* FeRh2In in P4/mmm, at 6 GPa: SCAN net spin moment 1.1 Bohr magnetons per atom
* NiC$_{2}$N$_{2}$SeS in Cm: TASK net spin moment 0.3 Bohr magnetons per atom
* CsAuMnTe2 in Cmme, on the lattice of CsAuHgTe2: DFT-HSE06 net spin moment 1.0 Bohr magnetons per atom
* Mg$_{2}$YRu$_{2}$ in I4/mmm: DFT (LDA) net spin moment 0.0 Bohr magnetons per atom
* hcp Co in P63/mmc: DFT-HSE06 (remark: doubtful: it relaxed to a cell whose proportions differ from the given one's by over 8%) net spin moment 2.2 Bohr magnetons per atom [experimental value: saturation moment per atom = 1.715 μB (hexagonal, near 0 K)]
* Fe3GaAl2 in P4/mmm, -1.2% biaxial strain in the (001) plane: AM05 net spin moment 0.3 Bohr magnetons per atom
* V$_{3}$InO$_{6}$ in R3: DFT-r2SCAN net spin moment 0.6 Bohr magnetons per atom
* MgV$_{2}$Rh$_{3}$ in P4/mmm, lattice fixed to that of MgTi$_{2}$Rh$_{3}$: optB88-vdW net spin moment 0.4 Bohr magnetons per atom
* AlNiP in P$\bar{6}$m2, lattice fixed to that of MgNiP: DFT-PBEsol net spin moment 0.0 Bohr magnetons per atom
* Hf$_{2}$VPt in Fm$\bar{3}$m: DFT-PBEsol net spin moment 0.2 Bohr magnetons per atom
* CrW$_{3}$Sb$_{8}$ in P422: DFT-r2SCAN (remark: not the ground state) net spin moment 0.3 Bohr magnetons per atom
* Gd$_{6}$TeO$_{12}$ in R$\bar{3}$: PBEsol+U net spin moment 2.2 Bohr magnetons per atom
* ilmenite-type NiTiO$_{3}$, uniaxially strained by -1% along [0001]: SCAN+rVV10 (remark: not the ground state) net spin moment 0.4 Bohr magnetons per atom [experimental value: unstrained NiTiO3 (R-3): saturation moment per atom = 0.446 μB (in a saturating field, 1.5 K, pulsed-field magnetisation)]
* YMoO$_{3}$ in Pnma, uniaxially strained by +2.4% along [001]: r²SCAN+D3(BJ)-ATM (remark: not the ground state) net spin moment 0.6 Bohr magnetons per atom
* FeGa$_{2}$Al$_{6}$ in P$\bar{6}$2m: DFT-HSE06 net spin moment 0.0 Bohr magnetons per atom
* kesterite Cu$_{2}$MnSnS$_{4}$: HISS (remark: not the ground state) net spin moment 0.6 Bohr magnetons per atom [experimental value: Cu2MnSnS4 (I-42m): saturation moment per atom = 0.5875 μB (in a saturating field, 1.4 K, vibrating-sample magnetometry)]
* MoS$_{2}$ in R$\bar{3}$m, lattice fixed to that of HfS$_{2}$: r²SCAN+rVV10 net spin moment 0.7 Bohr magnetons per atom
* TiAu$_{3}$In$_{2}$ in P4/mmm: DFT-PBEsol net spin moment 0.1 Bohr magnetons per atom
* Sr2Mn2OS2F2 in I4/mmm: DFT-r2SCAN net spin moment 0.0 Bohr magnetons per atom
* EuAgSn$_{3}$ in I4mm: DFT-PBEsol net spin moment 1.4 Bohr magnetons per atom
* V$_{2}$TaCrNb$_{2}$C$_{6}$ in C2: DFT (LDA) (remark: not the ground state) net spin moment 0.0 Bohr magnetons per atom
* CoNi5 in P4/mmm: r²SCAN+rVV10 net spin moment 0.9 Bohr magnetons per atom
* CaCuF$_{6}$ in R$\bar{3}$, (0001) in-plane biaxial strain of +1.6%: r²SCAN+D3(BJ)-ATM net spin moment 0.1 Bohr magnetons per atom
* Y$_{2}$Co$_{4}$SiGeAs$_{2}$ in Amm2: r²SCAN+rVV10 net spin moment 0.3 Bohr magnetons per atom